First-principles data

HfSnSi2O8 (No. 47)
functional: HSE06@PBE
calculated smallest direct gap: 3.643 eV

ordered Sc0.5In0.5N (No. 156), +1.5% (0001) biaxial strain, out-of-plane dimension fixed
functional: r²SCAN
E(ε) − E(0): 6.621 meV per atom
mean in-plane stress σ∥ (positive = tensile): 4.979 GPa

ordered InSb0.25P0.75 (No. 215), +2.4% (001) biaxial strain, out-of-plane dimension fixed
functional: PET-OMat-S (machine-learned potential)
E(ε) − E(0): 11.17 meV per atom
mean in-plane stress σ∥ (positive = tensile): 2.424 GPa

GeSSe (No. 156)
functional: PET-MAD-S 1.6+D3(BJ) (machine-learned potential)
shear modulus (VRH average): 19.50 GPa
Hill Young's modulus EH: 50.19 GPa
stiffness matrix element C11: 128.9 GPa
stiffness matrix element C12: 55.03 GPa
stiffness matrix element C13: 12.65 GPa
stiffness matrix element C33: 32.26 GPa

AlAgPd2Li4 (No. 166)
functional: MACE-MPA-0 (machine-learned potential)
E_f: -0.4 eV atom⁻¹

ordered ZnS0.25Se0.5Te0.25 (No. 156)
functional: PBEsol+D3(BJ)
hole effective mass (harmonic mean over directions): 0.270 m0

MgZn5O6 (P3m1), +0.8% biaxial strain in the (10-10) plane
functional: vdW-DF
calculated band gap Eg: 1.3 eV

CuAl2 (No. 164), +2.4% isotropic strain within the (0001) plane
functional: EAM (force field)
E(ε) − E(0): 11.40 meV per atom
mean in-plane stress σ∥ (positive = tensile): 5.316 GPa

rocksalt indium nitride (No. 225)
functional: GGA-PBEsol
remark: without LO-TO splitting
highest phonon wavenumber at q = 0 (without LO–TO splitting): 274 cm⁻¹
expt.: InN (F-43m): highest zone-centre phonon 457 cm⁻¹ (film, Raman scattering)

Sn2Cu2Ni3Co (No. 6), +2.4% isotropic strain within the (010) plane
functional: MACE-MPA-0 (machine-learned potential)
mean atomic volume: 14 Å3/atom

Sc3Y2Al3N8 (Cm)
functional: LDA
calculated smallest direct gap: 1.102 eV

1T-chromium disulfide
functional: rev-vdW-DF2
D(E) averaged from about 0.2 eV below to about 0.2 eV above EF: 0.663 states/eV per atom
average vF: 2.702 10⁵ m/s
degree of spin polarisation around EF: 85.85 %
largest single-site spin moment (m_max): 2.302 μB